Calculations on Ga2AlPAs2 (Pm, no. 6) with MACE-MPA-0 (machine-learned potential) yield a bulk modulus B_0 of 77 GPa.
Calculations on HfWN (Cm, no. 8) with DFT-PBEsol yield a cell volume per atom of 13.3 Å³/atom.
Calculations on Hf2Rh3Pt3B2 (P4mm, no. 99) with MACE-MPA-0 (machine-learned potential) yield a ΔE_f of -0.67 eV per atom.
Calculations on Au3AsSe3 (R3c, no. 161) with SCAN yield a hole effective mass m_h* harmonically averaged over directions of 1.051 m_0.
Calculations on TlNb4O5F (P4/mmm, no. 123) with SevenNet-l3i5 (machine-learned potential) (remark: without LO-TO splitting) yield a highest Γ-point phonon frequency of 513 cm⁻¹.
With PBE+D2, we obtain for LiPO3 (R3m) (remark: doubtful: it includes the strain energy of another functional's geometry) a ΔE_f of -1.98 eV per atom. Experiment gives LiPO3 (monoclinic, P2/c) a formation enthalpy of -1254.8 kJ/mol (298 K).
Calculations on VTaNb2N4 (R-3m, no. 166) with DFT-PBEsol yield a mass density of 9.820 g cm⁻³, an average nearest-neighbor distance of 2.138 Å, a lattice parameter a of 3.046 Å, a c lattice constant of 29.92 Å and a mean distance d_avg of the 6 nearest atoms from the V site of 2.083 Å.
Calculations on W5Mo2 (Fmmm) (+3.6% uniaxial strain along [010], other dimensions held) with MACE-MPA-0 (machine-learned potential) yield an E_strained − E_unstrained of 30.48 meV atom⁻¹ and a uniaxial stress (tension positive) of 15.91 GPa.
With PBE+D3(BJ), we obtain for Mg3Zn5O8 (P3m1) (P3m1 order with 25% unlike pairs) (remark: doubtful: it includes the strain energy of another functional's geometry) a ΔE_f of -1.93 eV per atom.
Calculations on Au5Ga (R32, no. 155) with DFT-PBE yield a cell volume per atom of 18.0 Å³/atom.
With DFT-PBE, we obtain for CdHgZn2S4 (P3m1, no. 156) (-1% (0001) biaxial strain) a cell volume per atom of 22.9 Å³/atom.
With PBE+D3(BJ), we obtain for Zn2SO4 (P2/c) (-0.75% biaxial strain in the (001) plane) a conduction-band effective mass of 0.40 m_0.
With PET-OMat-S (machine-learned potential), we obtain for TaMoC2 (P-6m2, no. 187) a lowest zone-center optical phonon frequency (negative if imaginary) of 172.9 cm⁻¹.
Calculations on In3GaP4 (R3m, no. 160) (-2.4% (0001) biaxial strain) with PBEsol+D3(BJ) yield a cell volume per atom of 23.0 Å³/atom.
With DFT-PBE, we obtain for W4Mo3N7 (P-6m2, no. 187) (21% unlike-species pairs, P-6m2 ordering) a calculated energy gap of 0.00 eV.
With DFT-r2SCAN, we obtain for RhCo (Pm-3m, no. 221) (remark: doubtful: it includes the strain energy of another functional's geometry) a ΔE_f of -0.01 eV per atom.
With DFT-PBE, we obtain for Ta3Nb3Sn2 (Pmm2, no. 25) (remark: doubtful: it includes the strain energy of another functional's geometry) a ΔE_f of -0.09 eV per atom.
With r2SCAN+rVV10, we obtain for SnGeSi2O8 (C2) a hole effective mass m_h* harmonically averaged over directions of 2.965 m_0.
With PBE+D3(BJ), we obtain for Bi4Se3Te3 (Pm) (remark: doubtful) a hole effective mass m_h* harmonically averaged over directions of 0.365 m_0.
Calculations on Cs3LuBr6 (Fm-3m, no. 225) with DFT-r2SCAN yield a mass density of 3.835 g cm⁻³, an average nearest-neighbor distance of 3.117 Å, a lattice parameter a of 12.22 Å and a mean distance d_avg of the 6 nearest atoms from the Lu site of 2.733 Å.
Calculations on MoP (P-6m2) with DFT-PBE yield a cell volume per atom of 14.6 Å³/atom. Experiment gives it a volume of 14.35 Å³/atom (diffraction).
With PET-OMat-S (machine-learned potential), we obtain for Ti3MoAl8 (Imm2, no. 44) (-1% uniaxial deformation along [100]) a cell volume per atom of 15.7 Å³/atom.
Calculations on CrC (P-6m2) (on the lattice of WC) with DFT-PBEsol yield a total magnetic moment per atom of 0.00 μ_B/atom.
Calculations on TiGeO4 (Pmmm, no. 47) (+1% uniaxial deformation along [100]) with GLLB-SC yield a hole effective mass m_h* harmonically averaged over directions of 1.533 m_0.